Computed values

Cu2MnSiSe4 in I-42m, tetragonal, (001)-plane biaxial strain: +1.6%, cell clamped out of plane
functional: r2SCAN+rVV10
magnetic moment: 0.62 μB per atom

Dy2CN2O2 in P-3m1, trigonal
functional: MS0
magnetic moment: 1.43 μB per atom

Mn3Si2Al in Cmmm, on the lattice of Mn3Ga2Al
functional: r2SCAN meta-GGA
magnetic moment: 1.36 μB per atom

MoCuAl2 in P4/mmm, tetragonal
functional: HSE06 hybrid DFT
magnetic moment: 0.17 μB per atom

Heusler FeCo2Ge
functional: WC
magnetic moment: 1.36 μB per atom
measured: saturation moment per atom 1.43 μB (L2_1)

Ta2CrRh9 in P-3m1, trigonal
functional: r2SCAN meta-GGA
magnetic moment: 0.17 μB per atom

GdGaAl3 in I4mm, tetragonal
functional: r2SCAN meta-GGA
magnetic moment: 1.45 μB per atom

Mg2Sc2MoWO8 in C2/m, +1.5% uniaxial strain along [010], other dimensions held
functional: vdW-DF2
remark: not the ground state; doubtful: the run may have ended in a false, metastable or unconverged electronic or spin state
magnetic moment: 0.00 μB per atom

NbAgCo2Ni2 in Imm2
functional: DFT (PBEsol)
magnetic moment: 0.21 μB per atom

NbCoNiAl in F-43m, at 4.5 GPa
functional: r2SCAN meta-GGA
magnetic moment: 0.40 μB per atom

AlFeB2O6 in R-3
functional: r2SCAN+rVV10
remark: not the ground state
magnetic moment: 0.50 μB per atom

Mn2CoZn in P4mm, tetragonal
functional: rev-vdW-DF2
magnetic moment: 1.63 μB per atom

L12 CrPt3, (001) in-plane biaxial strain of +0.75%
functional: BEEF-vdW
magnetic moment: 0.70 μB per atom
measured: CrPt3 (Pm-3m): net moment 0.63 μB/atom (from the magnetisation, on an annealed alloy)

Zr3MnO in Pm-3m, cubic, -3% [110] uniaxial strain, lateral dimensions fixed
functional: HSE06 hybrid DFT
magnetic moment: 0.63 μB per atom

MoTlOCl4 in C2, monoclinic, (100) in-plane biaxial strain of +0.75%
functional: r2SCAN meta-GGA
magnetic moment: 0.14 μB per atom

PtMn in P4/mmm, tetragonal, (110) in-plane biaxial strain of +2.25%
functional: DFT (PBEsol)
magnetic moment: 0.00 μB per atom

FeRh2In in P4/mmm, tetragonal, -1.5% [100] uniaxial strain
functional: r2SCAN meta-GGA
magnetic moment: 1.16 μB per atom

Na2RuCl6 in R-3
functional: HISS
magnetic moment: 0.22 μB per atom

MnFe2ZnN in P4/mmm, -1% biaxial strain in the (110) plane
functional: DFT (PBEsol)
magnetic moment: 0.74 μB per atom

CdFeSn in P4/nmm, tetragonal
functional: LDA (VWN)
magnetic moment: 0.00 μB per atom

FeCo2Pb in Fm-3m, cubic, same cell size and shape as FeCo2Ge
functional: r2SCAN meta-GGA
magnetic moment: 1.48 μB per atom

TiCo2Pt in P4/mmm, tetragonal, (001)-plane biaxial strain: -2.25%, cell clamped out of plane
functional: WC
magnetic moment: 0.42 μB per atom

La2Ru3Co in R-3m, rhombohedral
functional: BLYP
magnetic moment: 0.13 μB per atom

L12 Ni3Ga
functional: r2SCAN meta-GGA
magnetic moment: 0.24 μB per atom
measured: Ni3Ga (Pm-3m): saturation moment per atom 0.029 μB (doped with 0.1 at.% Fe; printed per Fe atom, magnetization)

rhombohedral BiFeO3 in R3c, rhombohedral, (10-10) in-plane biaxial strain of +1%
functional: MS-B86bl
magnetic moment: 0.00 μB per atom
measured: BiFeO3 (perovskite): saturation moment per atom 0.01 μB (in a saturating field, 5 K, weak ferromagnetism of canted antiferromagnet, epitaxial film, SQUID magnetometry)

VSe2 in P63/mmc, on the lattice of VS2
functional: DFT-LDA
magnetic moment: 0.00 μB per atom

PdNi in R-3m
functional: LDA (VWN)
magnetic moment: 0.52 μB per atom

CoCu2 in P-62m, hexagonal, same cell size and shape as CoAl2
functional: HSE06 hybrid DFT
magnetic moment: 0.66 μB per atom

FeCo4Pd in P2/m, monoclinic
functional: optB88-vdW
magnetic moment: 1.61 μB per atom

CoIr3Pt8 in C2/m, monoclinic
functional: r2SCAN meta-GGA
magnetic moment: 0.36 μB per atom

NaMnSb in P4/nmm, tetragonal
functional: HSE06 hybrid DFT
remark: not the ground state
magnetic moment: 1.67 μB per atom

Rb4RhO4 in C2/m
functional: r2SCAN+rVV10
magnetic moment: 0.33 μB per atom